Simulation summary

Within ensemble Monte Carlo (on r²SCAN's valleys corrected by HSE06), ZnInAlSe4 (space group I-4) is found to have a transient electron drift velocity averaged over the initial 50 nm at 20 kV/cm of 0.73 10⁷ cm/s and an electron vd (20 kV/cm) of 0.885 10⁷ cm/s.

Experimentally, TiRu (Pm-3m) has a volume of 14.47 Å³/atom (diffraction). Within r2SCAN, CsCl-type TiRu is found to have a V/N of 14.4 Å³/atom.

Within the Boltzmann equation for a metal (on r²SCAN's electron-phonon coupling, with PBEsol's spin-orbit correction), Sc2TaC2 (space group P-3m1) (spin-orbit: if heavy) is found to have a resistivity due to phonon scattering at 300 K, calculated with the r2SCAN functional and any correction for spin-orbit interaction of 17.12 μΩ·cm, a ρph(300 K) along the best-conducting direction (r2SCAN, SOC-corrected where applicable) of 12.41 μΩ·cm, a maximum-to-minimum directional resistivity ratio from r2SCAN with any spin-orbit coupling correction of 5.75, an electron λ_mfp (300 K, r2SCAN, any SOC correction applied) of 10.7 nm, a τ_Drude (300 K, r2SCAN, SOC-corrected where applicable) of 17.9 fs and a ρ(300 K) for 8 nm × 8 nm wire (r2SCAN, SOC-corrected where applicable) of 24.5 μΩ·cm.

gadolinium oxynitrate (space group P-421m) was studied in HSE06, where its theoretical Eg^dir equals 5.33 eV, its mass density equals 4.43 g/cc and its signed distance to the hull of all other phases (positive above) equals 48 meV per atom.